Computed values

Formula, Space group, Case, Functional, Result, observed
HfZrTi2N4, R3m, ε_biax = +1% in the (0001) plane, DFT-PBE, lattice constant a 3.159 Å; lattice constant c 30.31 Å; density 8.015 g/cm³; mean distance to the nearest neighbour 2.202 Å; shortest distance from Zr to its first shell of neighbours 2.268 Å; longest distance from Zr to its first shell of neighbours 2.301 Å, -
SbNbAs2F2, P-6m2, -, rev-vdW-DF2, density of states within about 0.2 eV of the Fermi level 0.341 states/eV per atom, -
WCrN2, P3m1, on the lattice of WMoN2, DFT-PBE, density of states within about 0.2 eV of the Fermi level 0.290 states/eV per atom; spin polarisation near the Fermi level 26.27 %; largest spin moment on one atom 1.615 μB, -
TaW2O8, Cmmm, -, CHGNet 0.3.0 (machine-learned potential), bulk modulus 237 GPa, -
cubic CsPbF3, Pm-3m, -, vdW-DF-C09, computed band gap 2.68 eV, -
hexagonal YAlO3, P63/mmc, +4.5% biaxial strain in the (11-20) plane, vdW-DF-C09, volume 12.4 Å³ per atom, unstrained YAlO3 (P63/mmc): volume 12.34 Å³/atom (diffraction)
SiO2, Fddd, +1% uniaxial strain along [100], SevenNet-l3i5 (machine-learned potential), "energy relative to the unstrained cell 0.551 meV/atom; uniaxial stress, positive in tension 1.271 GPa", -
In2STe2, -, nanosheet, DFT-PBEsol, mean distance to the nearest neighbour 2.782 Å; height between the outermost atoms 6.787 Å; lattice constant a 4.035 Å; mean distance from the In site to its first shell of neighbours 2.825 Å, -